Calculated properties

Compound & Symmetry & System & Method & Remark & Result & experiment \\
\hline
HgZnS2 & P3m1 & -1% biaxial strain in the (11-20) plane & Stillinger-Weber (force field) & - & volume per atom 22.1 A^3/atom & - \\
Sn2PtS4Se2 & - & isolated sheet, biaxial in-plane strain ε = -1.6% & GGA-PBEsol & - & electron affinity χ 4.79 eV & - \\
half-Heusler NbRuSb & - & - & r²SCAN & - & softest optical mode frequency at q = 0 (negative if unstable) 187.3 cm^-1 & - \\
ordered Ta0.5Nb0.5P & No. 44 & - & GGA-PBE & - & softest optical mode frequency at q = 0 (negative if unstable) 157.1 cm^-1 & - \\
TaWS2Se2 & P3m1 & -0.5% biaxial strain in the (0001) plane & r2SCAN+D3(BJ) & - & lattice parameter a 3.290 angstrom; cell parameter along the c axis 25.36 angstrom; density ρ 8.197 g/cm^3; mean NN distance 2.485 angstrom; distance from selenium to the closest atom in its first coordination shell 2.536 angstrom; maximum distance from Se to its first-shell neighbors 2.572 angstrom & - \\
In2Al3P2As3 & No. 44 & - & revPBE+D3(BJ) & - & directionally averaged hole effective mass (harmonic mean) 0.223 m_e & - \\
hcp silver & No. 194 & starting from hexagonal close packing & GGA-PBEsol & - & aggregate compressional wave velocity VP 3.909 km s⁻¹; transverse sound velocity vt of the polycrystalline aggregate 1.817 km s⁻¹; elastic Debye temperature θD 238.4 K & Ag (Fm-3m): longitudinal speed of sound 3.7 km/s, transverse speed of sound 1.6 km/s (isotropic), Debye temperature 226 K (from elastic constants, T to 0 K) \\
gallium(II) sulfide (GaS) & - & isolated sheet, in-plane uniaxial ε = +1.5%, ⊥ shortest lattice translation, other dimensions kept constant & GGA-PBE & - & electron affinity χ 3.61 eV & - \\
NaCa2LaTi4O12 & No. 111 & -0.8% (100) biaxial strain & GGA-PBE & - & volume per atom 11.5 A^3/atom & - \\
Ga2AlAs2Sb & Cm & - & PET-OMAD-S+D3(BJ) (machine-learned potential) & - & volume per atom 23.8 A^3/atom & - \\
corundum-type Mn2O3 & R-3c & - & GGA-PBE & - & N(E) within ~0.2 eV of EF 0.578 states/eV per atom; highest spin magnetic moment among all atomic sites 3.480 Bohr magnetons & Mn2O3 (Pbca): ordered moment 3.5 μB (for Mn, 2 K, neutron powder diffraction) \\
akimotoite (magnesium metasilicate) & - & -2% (0001) biaxial strain & GW (G₀W₀@PBEsol) & - & calculated Eg (direct) 8.882 eV & unstrained MgSiO3 (enstatite, Pbca): band gap 8.8 eV (300 K, normal-incidence specular reflectance) \\
B6AlSb7 & No. 8 & - & GGA-PBE & - & lattice parameter a 16.76 angstrom; length of lattice vector b 3.814 angstrom; cell parameter along the c axis 9.400 angstrom; density ρ 5.632 g/cm^3; mean NN distance 2.317 angstrom; conventional unit cell angle β 112.1 ° & - \\
Ga & Cmce & -3.6% biaxial strain in the (001) plane & GGA-PBEsol & - & softest optical mode frequency at q = 0 (negative if unstable) 84.55 cm^-1 & - \\
Ti3Ir3GeSi2 & No. 189 & - & AM05 & - & volume per atom 14.5 A^3/atom & - \\
Na2Ti2Sb2O & No. 139 & +3.6% equibiaxial strain in (110), other strain components zero & GGA-PBE & - & mean NN distance 2.638 angstrom; distance from antimony to the closest atom in its first coordination shell 2.930 angstrom; maximum distance from Sb to its first-shell neighbors 3.655 angstrom & - \\
InSc2AlN4 & No. 119 & - & DFT-LDA & - & calculated Eg (direct) 1.459 eV & - \\
MnFe2Ni9 & No. 164 & -1.5% (0001) biaxial strain & GGA-PBE & - & N(E) within ~0.4 eV of EF 0.804 states/eV per atom; spin polarization near the Fermi level -33.03 %; highest spin magnetic moment among all atomic sites 3.065 Bohr magnetons & - \\
cubic BaZrO3 & Pm-3m & +1.5% shear strain between [001] and [110] & GGA-PBEsol & - & calculated energy gap 3.10 eV & unstrained BaZrO3 (Pm-3m): band gap 4.93 eV (powder, diffuse reflectance) \\
ordered InSe0.25S0.75 & No. 156 & - & PET-OMAD-S+D3(BJ) (machine-learned potential) & - & elastic tensor component C44 12.70 GPa; ν (Hill average) 0.294 & - \\
24R-silicon carbide & - & +2.4% [1-100] uniaxial strain, lateral dimensions fixed & GGA-PBE & - & E(ε) − E(0) 8.757 meV/atom; uniaxial stress (+ tensile, − compressive) 11.04 GPa & - \\
GdFe2Ge2 & No. 139 & - & GGA-PBEsol & - & N(E) within ~0.2 eV of EF 0.995 states/eV per atom; highest spin magnetic moment among all atomic sites 6.815 Bohr magnetons & - \\
stannite copper cadmium tin selenide & - & +2% (001) biaxial strain & GGA-PBE & - & E(ε) − E(0) 2.862 meV/atom & - \\
Sr3CoFe2O6 & No. 123 & - & PET-OMat-S (machine-learned potential) & - & compression modulus 92 GPa & - \\
ordered Hf0.5Zr0.5Se2 & No. 119 & pressurized to 3 GPa & GGA-PBEsol & - & dilatation ΔV/V -6.775 % & - \\
rock-salt indium nitride & No. 225 & - & DFT-LDA & - & G_Hill 109.8 GPa; Young's modulus (Voigt–Reuss–Hill average) 276.1 GPa; elastic tensor component C11 306.6 GPa; elastic tensor component C12 130.9 GPa; elastic tensor component C44 127.5 GPa & - \\
Sn2OF2 & No. 12 & -1% (001) biaxial strain & rev-vdW-DF2 & doubtful: the k-points may have missed a band edge, or a crossing of bands & directionally averaged hole effective mass (harmonic mean) 0.681 m_e & - \\
cubic perovskite cesium cadmium fluoride & No. 221 & shear strain of +3.6% between the [001] and [110] directions & PBE+D4 & - & E(ε) − E(0) 1.678 meV/atom; τ 0.794 GPa & - \\
GaAl5Sb6 & No. 156 & - & PBE+D3(BJ) & doubtful: it includes the strain energy of another functional's geometry & E_form -0.09 eV atom⁻¹ & - \\
bcc iron & No. 229 & - & DFT-LDA & - & volume per atom 10.4 A^3/atom & volume 11.78 Å³/atom (298 K, diffraction) \\
CoNiSn2 & No. 58 & - & GGA-PBE & - & volume per atom 17.4 A^3/atom & - \\
lithium metathioborate (LiBS2) & No. 160 & - & SevenNet-l3i5 (machine-learned potential) & - & volume per atom 14.9 A^3/atom & - \\